Simulation summary

According to PET-OMat-S (machine-learned potential), tetragonal Zr3CoZn2 in P4/mmm, No. 123 (remark: not the ground state) has an average volume per atom of 17.8 Å³ per atom.
At the HSE06 level, trigonal W4V2CN in P-3m1, No. 164 shows an E_f of 0.17 eV atom⁻¹.
According to PET-MAD-S 1.6 (machine-learned potential), cubic MgCdGa4O8 in F-43m, No. 216 has a frequency of the lowest Γ-point optical mode (negative values denote imaginary frequencies) of 132.1 1/cm, a lattice thermal conductivity at 300 K, averaged over x, y and z of 9.423 W m⁻¹ K⁻¹ and an average κL at 300 K (isotopically pure) of 9.541 W m⁻¹ K⁻¹.
At the PBEsol+U level, trigonal SrNiTeO6 in P312, No. 149 (+3.6% biaxial strain parallel to (0001), zero out-of-plane strain) shows a ⟨ε∞⟩ of 5.605 and a zero-frequency electronic refractive index (directional average) of 2.368.
According to AM05, Li2TaNbO6 in Amm2 (-0.5% biaxial strain in the (001) plane) has a strain-induced change in total energy of 0.363 meV/atom and an average in-plane stress (tensile positive) of -0.683 GPa.
Experiment gives LaGa2 (P6/mmm) a = 4.32, c = 4.427 Å (C32). At the r²SCAN level, hexagonal LaGa2 in P6/mmm, No. 191 shows an a of 4.294 angstrom, a unit-cell edge length c of 4.495 angstrom, a ρ_calc of 6.441 g/cm³ and a mean nearest-neighbour distance of 2.768 angstrom.
At the HSE06 level, tetragonal Ba2MnZn2As2O2 in I4/mmm, No. 139 (+1% biaxial strain parallel to (001)) shows a density of states within about 0.2 eV of the Fermi energy of 0.032 states/eV per atom, a spin polarization around the Fermi energy of 53.76 %, a highest spin moment of any atom of 4.336 μB, a strain-induced change in total energy of 2.052 meV/atom and an average in-plane stress (tensile positive) of 1.650 GPa.
At the GGA-PBEsol level, BaPdCdGa in R3m (-2% uniaxial strain along [0001]) shows an average volume per atom of 25.3 Å³ per atom.
As measured, Cu2ZnI4 (I-42m) has a band gap of 3.1 eV (film, optical absorption). According to GGA-PBEsol, tetragonal Cu2ZnI4 in I-42m, No. 121 ([100] axis strained uniaxially by +2%) has a computed band gap Eg of 1.65 eV.
At the HSE06 level, La2Ni2GaAs in P-6m2 (remark: without LO-TO splitting) shows a maximum zone-center phonon frequency (no LO-TO splitting) of 223 1/cm.
According to GGA-PBEsol, orthorhombic Sc4As3Se in Cmmm, No. 65 has an average volume per atom of 19.8 Å³ per atom.
At the r²SCAN level, tetragonal YTiN in P4/nmm, No. 129 shows a frequency of the lowest Γ-point optical mode (negative values denote imaginary frequencies) of 146.6 1/cm.